Simulation summary

| Crystal | Symmetry | Case | Functional | V/N [Å3/atom] | measured |
|---|---|---|---|---|---|
| zinc-blende cadmium selenide | F4̄3m, No. 216 | (001) biaxial strain, ε = +1% | DFT (PBEsol) | 28.4 | unstrained CdSe (P63mc): volume = 28.05 Å³/atom (diffraction) |